Formula & Space group & System & Functional & Remark & Energy of formation [eV/atom] & lab value \\
\hline
La$_{2}$ScAlO$_{6}$ & R$\bar{3}$ & - & LDA & - & -3.8 & - \\
TiInO3 & R3c & - & RPBE & doubtful: it includes the strain energy of another functional's geometry & -2.0 & - \\
MgPb & C2/m & - & PET-OMAD-S (machine-learned potential) & - & -0.1 & - \\
Nb4CrN5 & I4/mmm & - & GGA-PBEsol & not the ground state & -1.0 & - \\
HfZr$_{2}$Ta$_{3}$N$_{6}$ & P$\bar{6}$2m & - & PET-OMAD-S (machine-learned potential) & - & -1.6 & - \\
Mg$_{2}$Be$_{4}$P$_{3}$N & Cm & - & GGA-PBE & doubtful: it includes the strain energy of another functional's geometry & -0.5 & - \\
rutile magnesium fluoride & - & - & r2SCAN+D3(BJ) & doubtful: it includes the strain energy of another functional's geometry & -3.9 & formation enthalpy -1124 kJ/mol, or -3.883 eV/atom (quoted CODATA key value) \\
La$_{2}$SbBi & R$\bar{3}$m & - & PET-OMat-S (machine-learned potential) & - & -1.1 & - \\
HfZr$_{2}$N$_{3}$ & P$\bar{3}$m1 & - & LDA & doubtful: it includes the strain energy of another functional's geometry & -2.2 & - \\
NiP$_{2}$SnSe$_{6}$ & C2 & - & GGA-PBEsol & doubtful: it includes the strain energy of another functional's geometry & -0.1 & - \\
MgCd$_{3}$O$_{4}$ & P$\bar{4}$3m & - & MACE-MPA-0 (machine-learned potential) & - & -1.5 & - \\
Mg3P2 & P-3m1 & - & GGA-PBEsol & - & -0.7 & Mg3P2 (cubic, Ia-3): formation enthalpy -466 kJ/mol \\
AuNiSb$_{2}$ & P$\bar{3}$m1 & - & PET-OMat-S (machine-learned potential) & - & -0.2 & - \\
InGaNSb & R3m & - & GGA-PBEsol & - & 0.1 & - \\
Zr2SnPtSe8 & - & sheet & PET-OMAD-S (machine-learned potential) & - & -0.8 & - \\
antimony selenide (Sb$_{2}$Se$_{3}$) & Pnma & - & LDA & doubtful: it includes the strain energy of another functional's geometry & -0.2 & formation enthalpy -127.6 kJ/mol, or -0.2645 eV/atom (orthorhombic, 298 K) \\